DFT results

RPBE//rev-vdW-DF2 run on NbSi2 (P6422), (11-21) surface, outer planes as cut: NbSi/Si/NbSi2/NbSi at depths of 0.0/0.1/0.4/0.8 Å (remark: not checked against measurements) finished: work function = 4.20 eV [experiment: NbSi2 (P6222): work function 4.2 eV]
rev-vdW-DF2 run on NiSi (011) surface (No. 62), outer planes as cut: Si2/Ni2/Ni2/Si2 at depths of 0.0/0.8/1.1/1.9 Å, axes: 5.2 × 3.4 × 5.6 Å (remark: not checked against measurements) finished: work function = 4.86 eV [experiment: NiSi (Pnma): work function 4.84 eV (approximate value)]
r²SCAN+rVV10 run on pseudomorphic monolayer of Ta on W(110) (remark: the added element's arrangement is assumed) finished: work function = 4.97 eV
r²SCAN+rVV10 run on Ru(0001) with Al in a quarter of its top layer (remark: the slab's magnetism may be an artefact; the added element's arrangement is assumed) finished: work function = 4.95 eV
DFT (PBEsol) run on Rh(111) with Si in a quarter of its top layer (remark: the added element's arrangement is assumed) finished: work function = 5.10 eV
optB88-vdW//rev-vdW-DF2 run on RuSi (Pm-3m), (210) surface, outer planes as cut: Ru/Si/Ru/Si at depths of 0.0/0.7/1.3/2.0 Å (remark: not checked against measurements) finished: work function = 4.57 eV
rev-vdW-DF2 run on NiAl (111) surface (No. 221), outer planes as cut: Al/Ni/Al/Ni at depths of 0.0/0.8/1.7/2.5 Å (remark: not checked against measurements) finished: work function = 4.50 eV [experiment: NiAl (Pm-3m): work function 4.8 eV (single crystal, (110) face)]
RPBE//rev-vdW-DF2 run on NiSi2 (Fm-3m), (111) surface, outer planes as cut: Si/Si/Ni/Si at depths of 0.0/1.6/2.4/3.1 Å (remark: not checked against measurements) finished: work function = 5.01 eV [experiment: NiSi2 (Fm-3m): work function 5.03 eV]
r²SCAN+rVV10//rev-vdW-DF2 run on Al3Ta (103) surface (No. 139), outer planes as cut: Al/Al/Ta/Al at depths of 0.0/0.6/1.1/1.7 Å, axes: 3.8 × 3.8 × 8.6 Å (remark: not checked against measurements) finished: work function = 4.47 eV [experiment: Al3Ta (phase not stated): work function 3 eV (1500 K, approximate)]
rev-vdW-DF2 run on PtSi (111) surface (No. 62), outer planes as cut: Pt/Si/Si/Pt at depths of 0.0/0.1/0.2/0.3 Å, axes: 5.7 × 3.6 × 6.0 Å (remark: not checked against measurements) finished: work function = 4.94 eV [experiment: PtSi (Pnma): work function 5.4 eV (300 K)]
RPBE//rev-vdW-DF2 run on RhSi (001) surface (No. 62), outer planes as cut: Si/Rh/Rh/Si at depths of 0.0/0.9/1.5/2.5 Å, axes: 5.6 × 3.1 × 6.4 Å (remark: not checked against measurements) finished: work function = 4.61 eV
r²SCAN+rVV10//rev-vdW-DF2 run on CoSi (210) surface (No. 198), outer planes as cut: CoSi/CoSi/CoSi/Si at depths of 0.0/1.4/1.6/1.7 Å (remark: not checked against measurements) finished: work function = 4.47 eV [experiment: CoSi (P213): work function 4.87 eV (polycrystal)]
optB88-vdW//rev-vdW-DF2 run on IrSi (102) surface (No. 62), outer planes as cut: Ir/Si/Ir/Si at depths of 0.0/0.6/0.9/1.0 Å, axes: 5.6 × 3.3 × 6.3 Å (remark: not checked against measurements) finished: work function = 5.24 eV [experiment: IrSi (Pnma): work function 5.08 eV (photoemission in UHV)]
RPBE//rev-vdW-DF2 run on NbAl3 (211) surface (No. 139), outer planes as cut: Al/Al/Nb/Al at depths of 0.0/0.4/0.8/1.3 Å, axes: 3.8 × 3.8 × 8.6 Å (remark: not checked against measurements) finished: work function = 4.35 eV
r²SCAN+rVV10//rev-vdW-DF2 run on RhAl (111) surface (No. 221), outer planes as cut: Rh/Al/Rh/Al at depths of 0.0/0.9/1.7/2.6 Å (remark: not checked against measurements) finished: work function = 4.74 eV
optB88-vdW//rev-vdW-DF2 run on ScSi (021) surface (No. 63), outer planes as cut: Si/Si/Sc/Sc at depths of 0.0/0.5/1.6/1.8 Å, axes: 4.0 × 9.9 × 3.7 Å (remark: not checked against measurements) finished: work function = 5.08 eV
RPBE on rescaled PBEsol geometries run on Al3Sc (112) surface, L12 structure, unreconstructed, vicinal to (111), second lowest-energy edge termination in PBEsol at midway chemical potentials, whose least coordinated atom is Al with 7 neighbours, with 0.33 fewer Sc atoms per period than the crystal and its terraces would have (remark: not checked against measurements) finished: work function = 4.01 eV
r²SCAN+rVV10 run on Mo (100) (remark: the slab's magnetism may be an artefact) finished: work function = 4.10 eV
r²SCAN+rVV10//rev-vdW-DF2 run on TaSi2 (10-12) surface (No. 181), outer planes as cut: Si/Si2/Si/TaSi at depths of 0.0/0.5/0.9/1.3 Å (remark: not checked against measurements) finished: work function = 5.07 eV [experiment: TaSi2 (P6222): work function 4.71 eV (298 K)]
r²SCAN+rVV10 on rescaled PBEsol geometries run on Co (01-18) surface (No. 194), miscut from (0001), without reconstruction (remark: not checked against measurements) finished: work function = 4.72 eV [experiment: Co (phase not stated): work function 5 eV (clean surface in vacuum)]
rev-vdW-DF2 run on Ti5Si3 (P63/mcm), (10-10) surface, outer planes as cut: Ti2/Ti2Si2/Ti2/Ti2 at depths of 0.0/1.6/3.2/3.8 Å (remark: not checked against measurements) finished: work function = 4.04 eV [experiment: Ti5Si3 (P63/mcm): work function 3.71 eV]
DFT (PBEsol) run on copper (100) face carrying 25% of a monolayer of O (remark: the added element's arrangement is assumed) finished: work function = 5.13 eV
r²SCAN+rVV10 on rescaled PBEsol geometries run on CoSi2 (132) surface, fluorite structure, unreconstructed, vicinal to (111), terraces terminated by a complete Si-Co-Si trilayer, most stable edge termination in PBEsol at mid-range chemical potentials, lowest-coordinated atom 5-fold Si, Si excess of 1 per period relative to bulk plus terraces (remark: not checked against measurements) finished: work function = 5.05 eV
DFT (PBEsol) run on TiN (Fm-3m), (501) surface, unreconstructed, vicinal to (100) (remark: not checked against measurements) finished: work function = 2.99 eV [experiment: TiN (Fm-3m): work function 3.74 eV]